DFT results

Zr2N2O(001) slab (No. 62), 16.8 Å thick film by WC => electron affinity (EA) 3.99 eV
SnSi2GeO8 (No. 2) by rigid-ion Morse (force field) => S-wave velocity of the polycrystalline material 5.009 km s⁻¹, elastic Debye temperature θ_D 786.2 K
Ge2TeSe (No. 26) by rev-vdW-DF2 => theoretical lowest direct band-gap energy E_dir 0.418 eV
Ru2Si(001) slab (No. 62), 3.7 Å thick film by PBEsol => average nearest-neighbor distance ⟨d_NN⟩ 2.385 Å, film thickness measured between the outermost atomic centers 2.532 Å, min. internuclear distance 2.294 Å
TaVN2 (No. 174), Sb_{Ta} defect (site 2 of 3), 16.7% Sb doping by r2SCAN => D(E) averaged from about 0.4 eV below to about 0.4 eV above E_F 0.237 states/eV per atom
LaIrIn5 (P4/mmm) by PBE => a-axis lattice constant 4.754 Å, c-axis lattice parameter 7.677 Å; vs experimental value: a = 4.69 Å (single crystal, single-crystal X-ray diffraction)
CuAu-type NiPt by PBEsol => density 16.40 g/cm^3, average nearest-neighbor distance ⟨d_NN⟩ 2.605 Å, average bond length from Pt to its 12 closest atoms 2.631 Å, average bond length from Ni to its 12 closest atoms 2.631 Å
Li2RhPtGa4 (R-3m) by r2SCAN+rVV10 => D(E) averaged from about 0.4 eV below to about 0.4 eV above E_F 0.307 states/eV per atom
SbAsI6 (No. 146), free-standing 2D crystal, 1-layer by r2SCAN+D3(BJ) => ionisation energy 6.23 eV
CdCr2Se4 (I41/amd) by PBEsol => highest spin magnetic moment among all atomic sites 2.951 μ_B
Na4IrO4 (No. 87) by PET-OMat-S (machine-learned potential) => cell volume per atom 13.9 Å³/atom
SnOS(001) slab (No. 198), 8.6 Å thick film by PBEsol => electron affinity (EA) 5.32 eV
ZrWMo2Si4 (No. 25) by r2SCAN+SOC => D(E) averaged from about 0.4 eV below to about 0.4 eV above E_F 0.489 states/eV per atom
CdO (Fm-3m), (110) surface, 5.1 Å film by PBE => vacuum work function 4.79 eV
ZrWC2(11-20) slab (No. 187), 9.1 Å thick film by PBEsol => average nearest-neighbor distance ⟨d_NN⟩ 2.125 Å, film thickness measured between the outermost atomic centers 7.918 Å, min. internuclear distance 1.982 Å
CdTaVO6 (No. 8) by PBE0 => theoretical band gap 4.19 eV
Sb4SSe2Te3, neutral Sb vacancy (next to 2 S, 3 Se and 1 Te) in a sheet, 20-atom cell by PBEsol => out-of-plane distance between the outermost atoms 7.419 Å, mean radial shift ⟨Δr⟩ of the defect's first neighbours (negative if inward) 0.119 Å, maximum host-atom displacement 0.376 Å
TaS2, S_{Ta}[0] defect in a sheet, 36-atom cell, Ta-rich growth conditions by PBEsol => E_form 5.88 eV
In3AsSb2 (No. 164), P_{As} defect, on 1 of 4 sublattice sites by PBEsol => a-axis lattice constant 4.077 Å, c-axis lattice parameter 10.68 Å, avg. dopant–NN distance (6 neighbors) 2.766 Å, volume change per atom -0.786 %
WN (No. 156), Vac_{W}[0] defect, 36-atom supercell by PBEsol => D(E) averaged from about 0.4 eV below to about 0.4 eV above E_F 0.578 states/eV per atom
ZrWC (P3m1), neutral W vacancy, 27-atom cell, from the pure elements by PBEsol => E_form 3.82 eV
Ge6Si (No. 1), Sb_{Ge} defect (site 1 of 12), on 1 of 24 sublattice sites by LDA (remark: doubtful) => substitution energy 0.94 eV
MnS (No. 225) by r2SCAN (remark: doubtful) => cell volume per atom 17.8 Å³/atom; vs experimental value: MnS (F-43m): volume = 21.95 Å³/atom (diffraction)
Mg2Cd2STe3 (No. 25), Vac_{S}[0] defect, 32-atom supercell by HSE06@PBE => theoretical max. energy gap near E_F 2.039 eV, theoretical HOMO-LUMO gap 2.039 eV